Computed values

Q: What does HSE06 hybrid DFT give for LiSbS2 (space group Pnma) (at 3 GPa)?
A: The unit cell dimension a is 5.771 Å, the cell parameter along the b axis is 3.800 Å, the c-axis length is 14.91 Å, the calculated density is 3.915 g/cm^3, the mean nearest-neighbour distance is 2.390 Å and the average of the 4 shortest interatomic distances from the Li site is 2.397 Å.

Task: estimate the HSE06 hybrid DFT result for the strontium copper oxide SrCu₂O₂ (space group I4₁/amd).
Answer: unit cell dimension a 5.502 Å, c-axis length 9.833 Å, calculated density 5.505 g/cm^3, mean nearest-neighbour distance 1.968 Å, shortest center-to-vertex distance in the Sr coordination polyhedron 2.456 Å and distance from strontium to the furthest atom in its first coordination sphere 2.751 Å
When it is measured, a = 5.48 Å (single crystal, X-ray diffraction) and the density is 5.51 g/cm³ (single crystal, direct density measurement).

Task: estimate the r2SCAN meta-GGA result for Hg₄Zn₂SeTe₅ (space group Cm).
Answer: unit cell dimension a 14.95 Å, cell parameter along the b axis 4.481 Å, c-axis length 12.71 Å, calculated density 7.124 g/cm^3, mean nearest-neighbour distance 2.691 Å and lattice parameter β (conventional cell) 115.3 deg

Q: What does r2SCAN meta-GGA give for Si3Nb4N7 (space group R-3m) (at 6 GPa)?
A: The unit cell dimension a is 2.881 Å, the c-axis length is 56.39 Å, the calculated density is 6.809 g/cm^3, the mean nearest-neighbour distance is 2.019 Å and the average of the 6 shortest interatomic distances from the Si site is 1.998 Å.

Q: What does r2SCAN meta-GGA give for intermetallic V₇Mo₂ (space group C2/m)?
A: The unit cell dimension a is 9.510 Å, the cell parameter along the b axis is 3.028 Å, the c-axis length is 9.072 Å, the calculated density is 7.333 g/cm^3, the mean nearest-neighbour distance is 2.591 Å and the lattice parameter β (conventional cell) is 108.1 deg.

Q: What does rev-vdW-DF2 give for GeBi₂Sb₂Te₇ (space group P3̄m1) (-0.75% [112̄0] uniaxial strain)?
A: The unit cell dimension a is 4.343 Å, the c-axis length is 23.91 Å, the calculated density is 6.954 g/cm^3, the mean nearest-neighbour distance is 3.055 Å, the shortest center-to-vertex distance in the Bi coordination polyhedron is 3.072 Å and the distance from bismuth to the furthest atom in its first coordination sphere is 3.254 Å.

Task: estimate the DFT (PBEsol) result for intermetallic PuTl₃ (space group Pm3̄m).
Answer: unit cell dimension a 4.685 Å, calculated density 13.84 g/cm^3, mean nearest-neighbour distance 3.313 Å, shortest center-to-vertex distance in the Tl coordination polyhedron 3.313 Å and distance from thallium to the furthest atom in its first coordination sphere 3.313 Å
In experiments on PuTl3 (disordered Mg type, P63/mmc), the density is 12.4 g/cm³ (from X-ray cell).

Q: What does r2SCAN meta-GGA give for BaScB₂O₆ (space group R3̄) (-1% [11̄00] uniaxial strain)?
A: The unit cell dimension a is 5.161 Å, the c-axis length is 16.90 Å, the calculated density is 3.806 g/cm^3, the mean nearest-neighbour distance is 1.588 Å, the shortest center-to-vertex distance in the Ba coordination polyhedron is 2.910 Å and the distance from barium to the furthest atom in its first coordination sphere is 3.387 Å.

Q: What does DFT (PBEsol) give for ErTl3 (space group Pm-3m) (remark: not the ground state)?
A: The unit cell dimension a is 4.697 Å, the calculated density is 12.51 g/cm^3 and the mean nearest-neighbour distance is 3.321 Å.
As measured, it has a = 4.659 Å (ordered Cu3Au type).

Q: What does r2SCAN meta-GGA give for the molybdenum arsenide Mo₂As₃ (space group C2/m) (+2% [001] uniaxial strain)?
A: The unit cell dimension a is 13.62 Å, the cell parameter along the b axis is 3.231 Å, the c-axis length is 9.858 Å, the calculated density is 7.856 g/cm^3, the mean nearest-neighbour distance is 2.514 Å and the shortest center-to-vertex distance in the As coordination polyhedron is 2.482 Å.
When Mo2As3 (C2/m) is measured, b = 3.235, c = 9.643 Å (quoted from ICSD 43184, on the paper's own axes).

Task: estimate the DFT (PBEsol) result for Ti₂FeIr₂PdZnGa (space group I2₁2₁2₁) (-2.4% [100] uniaxial strain).
Answer: unit cell dimension a 5.808 Å, cell parameter along the b axis 5.680 Å, c-axis length 13.10 Å, calculated density 11.95 g/cm^3, mean nearest-neighbour distance 2.575 Å and shortest center-to-vertex distance in the Zn coordination polyhedron 2.584 Å

Q: What does r2SCAN meta-GGA give for SnTi₃C₂Se₂ (space group P3m1) (at 6 GPa)?
A: The unit cell dimension a is 3.269 Å, the c-axis length is 12.69 Å, the calculated density is 6.281 g/cm^3, the mean nearest-neighbour distance is 2.295 Å, the shortest center-to-vertex distance in the Sn coordination polyhedron is 2.444 Å and the distance from tin to the furthest atom in its first coordination sphere is 2.444 Å.

Q: What does r2SCAN meta-GGA give for coesite (SiO2) (space group C2/c) (+2% biaxial strain in the (100) plane)?
A: The unit cell dimension a is 7.130 Å, the cell parameter along the b axis is 12.65 Å, the c-axis length is 7.280 Å, the calculated density is 2.814 g/cm^3, the mean nearest-neighbour distance is 1.618 Å and the shortest center-to-vertex distance in the Si coordination polyhedron is 1.615 Å.
In the lab, SiO2 (coesite, C2/c) shows a = 7.143, c = 12.36 Å (296 K, monoclinic setting with gamma = 120 deg, X-ray diffraction, on the paper's own axes). In the lab, unstrained SiO2 (α tridymite, C2/c) shows a density of 2270 kg/m³, or 2.27 g/cm³.

Q: What does HSE06+D3 give for Mg₂Al₂Se₃Te₂ (space group P3̄m1)?
A: The unit cell dimension a is 4.026 Å, the c-axis length is 16.63 Å, the calculated density is 4.230 g/cm^3 and the mean nearest-neighbour distance is 2.512 Å.

Task: estimate the r2SCAN meta-GGA result for CrB-type NbB (space group Cmcm) (+1.5% biaxial strain in the (001) plane).
Answer: unit cell dimension a 3.346 Å, cell parameter along the b axis 8.874 Å, c-axis length 3.142 Å, calculated density 7.385 g/cm^3, mean nearest-neighbour distance 2.146 Å and shortest center-to-vertex distance in the B coordination polyhedron 1.868 Å
In experiments on NbB (Cmcm), a = 3.296, b = 8.722, c = 3.165 Å (polycrystal, 295 K, powder X-ray diffraction, on the paper's own axes). In experiments on unstrained NbB (Cmcm), the density is 7.561 g/cm³ (X-ray density).

Task: estimate the r2SCAN meta-GGA result for the barium arsenide Ba₅As₃ (space group P6₃/mcm) (biaxially strained by +4.5% in the (0001) plane).
Answer: unit cell dimension a 9.937 Å, c-axis length 7.385 Å, calculated density 4.793 g/cm^3, mean nearest-neighbour distance 3.440 Å, shortest center-to-vertex distance in the As coordination polyhedron 3.386 Å and distance from arsenic to the furthest atom in its first coordination sphere 3.602 Å

Task: estimate the r2SCAN meta-GGA result for La2NiGa10 (space group I4/mmm).
Answer: unit cell dimension a 4.339 Å, c-axis length 26.08 Å, calculated density 6.993 g/cm^3 and mean nearest-neighbour distance 2.610 Å
Experiment gives it a = 4.292, c = 26.41 Å (Ce2NiGa10 type).

Task: estimate the r2SCAN meta-GGA result for PbGe₇SeTe₇ (space group Cm) (-4.5% [100] uniaxial strain).
Answer: unit cell dimension a 14.47 Å, cell parameter along the b axis 4.173 Å, c-axis length 15.76 Å, calculated density 6.072 g/cm^3, mean nearest-neighbour distance 2.785 Å and shortest center-to-vertex distance in the Pb coordination polyhedron 3.037 Å

Q: What does r2SCAN meta-GGA give for ZrAl3-type MnPd₃ (biaxially strained by -3% in the (001) plane)?
A: The unit cell dimension a is 3.800 Å, the c-axis length is 16.25 Å, the calculated density is 10.59 g/cm^3, the mean nearest-neighbour distance is 2.687 Å, the shortest center-to-vertex distance in the Mn coordination polyhedron is 2.687 Å and the distance from manganese to the furthest atom in its first coordination sphere is 2.800 Å.
As measured, unstrained MnPd3 (I4/mmm) has a = 3.913, c = 15.496 Å (diffraction).

Task: estimate the r2SCAN meta-GGA result for intermetallic La₃Ru₂Sn₃ (space group C2/m).
Answer: unit cell dimension a 16.82 Å, cell parameter along the b axis 4.827 Å, c-axis length 5.195 Å, calculated density 7.763 g/cm^3, mean nearest-neighbour distance 2.839 Å and lattice parameter β (conventional cell) 98.48 deg

Task: estimate the DFT (PBEsol) result for Co3Ni (space group P63/mmc) (-2.4% uniaxial strain along [1-100]).
Answer: unit cell dimension a 4.828 Å, c-axis length 3.983 Å, calculated density 9.561 g/cm^3, mean nearest-neighbour distance 2.405 Å, shortest center-to-vertex distance in the Ni coordination polyhedron 2.412 Å and distance from nickel to the furthest atom in its first coordination sphere 2.478 Å

Q: What does rev-vdW-DF2 give for the chromium sulfide CrS₂ (space group Fmm2)?
A: The unit cell dimension a is 3.034 Å, the cell parameter along the b axis is 12.25 Å, the c-axis length is 5.232 Å, the calculated density is 3.966 g/cm^3 and the mean nearest-neighbour distance is 2.281 Å.

Task: estimate the DFT (PBEsol) result for Co2Pt7 (space group Fmmm).
Answer: unit cell dimension a 3.827 Å, cell parameter along the b axis 11.54 Å, c-axis length 11.56 Å, calculated density 19.30 g/cm^3 and mean nearest-neighbour distance 2.626 Å

Task: estimate the r2SCAN meta-GGA result for wollastonite-type CaGeO₃ (biaxially strained by +0.8% in the (001) plane).
Answer: unit cell dimension a 7.378 Å, cell parameter along the b axis 7.619 Å, c-axis length 8.106 Å, calculated density 3.629 g/cm^3, mean nearest-neighbour distance 1.859 Å and shortest center-to-vertex distance in the Ge coordination polyhedron 1.711 Å
As measured, CaGeO3 (P-1) has a = 7.292 Å (crystal structure refinement, on the paper's own axes). As measured, unstrained CaGeO3 (wollastonite type, P-1) has a density of 3.75 g/cm³.

Task: estimate the DFT (PBEsol) result for Cs2LiMnH6 (space group P-3m1).
Answer: unit cell dimension a 6.092 Å, c-axis length 4.890 Å, calculated density 3.526 g/cm^3 and mean nearest-neighbour distance 1.979 Å

Q: What does r2SCAN meta-GGA give for the titanium niobium vanadium nitride Ti₃Nb₂V₂N₇ (space group R3m) (biaxially strained by +1.5% in the (0001) plane)?
A: The unit cell dimension a is 3.043 Å, the c-axis length is 51.17 Å, the calculated density is 6.426 g/cm^3, the mean nearest-neighbour distance is 2.120 Å, the shortest center-to-vertex distance in the V coordination polyhedron is 2.076 Å and the distance from vanadium to the furthest atom in its first coordination sphere is 2.114 Å.

Task: estimate the r2SCAN meta-GGA result for VTiTaGe3 (space group Imm2).
Answer: unit cell dimension a 3.640 Å, cell parameter along the b axis 5.149 Å, c-axis length 10.85 Å, calculated density 8.129 g/cm^3, mean nearest-neighbour distance 2.539 Å and shortest center-to-vertex distance in the Ge coordination polyhedron 2.490 Å

Task: estimate the DFT (PBEsol) result for 3C-SiC (space group F4̄3m) (biaxially strained by +2% in the (111) plane).
Answer: unit cell dimension a 4.408 Å, calculated density 3.110 g/cm^3, mean nearest-neighbour distance 1.890 Å, shortest center-to-vertex distance in the C coordination polyhedron 1.890 Å, distance from carbon to the furthest atom in its first coordination sphere 1.915 Å and relative change in the (111) interplanar spacing -0.416 %
As measured, unstrained SiC (3C, F-43m) has a density of 3.21 g/cm³. As measured, unstrained SiC (cubic, F-43m) has a = 4.359 Å (300 K).

Task: estimate the r²SCAN+rVV10 result for the platinum niobium selenide PtNb₂Se₆ (space group C2/m) (at 2 GPa).
Answer: unit cell dimension a 12.24 Å, cell parameter along the b axis 3.362 Å, c-axis length 10.28 Å, calculated density 7.431 g/cm^3 and mean nearest-neighbour distance 2.521 Å

Task: estimate the HSE06 hybrid DFT result for the potassium sodium gold arsenide K₃NaAu₂As₂ (space group Pm) (at 4 GPa).
Answer: unit cell dimension a 5.837 Å, cell parameter along the b axis 5.811 Å, c-axis length 6.088 Å, calculated density 5.658 g/cm^3, mean nearest-neighbour distance 2.824 Å and shortest center-to-vertex distance in the As coordination polyhedron 2.485 Å

Task: estimate the DFT (PBEsol) result for L10 NiPt (space group P4/mmm).
Answer: unit cell dimension a 2.679 Å, c-axis length 3.576 Å, calculated density 16.41 g/cm^3, mean nearest-neighbour distance 2.605 Å, shortest center-to-vertex distance in the Ni coordination polyhedron 2.605 Å and distance from nickel to the furthest atom in its first coordination sphere 2.679 Å

Task: estimate the DFT (PBEsol) result for Ag2GeS3 (space group Cc) (-3% biaxial strain in the (001) plane).
Answer: unit cell dimension a 6.500 Å, cell parameter along the b axis 11.74 Å, c-axis length 6.840 Å, calculated density 5.086 g/cm^3, mean nearest-neighbour distance 2.287 Å and shortest center-to-vertex distance in the Ag coordination polyhedron 2.419 Å
Experiment gives unstrained Ag2GeS3 (orthorhombic, Cmc21) a density of 4.82 g/cm³ (experimental).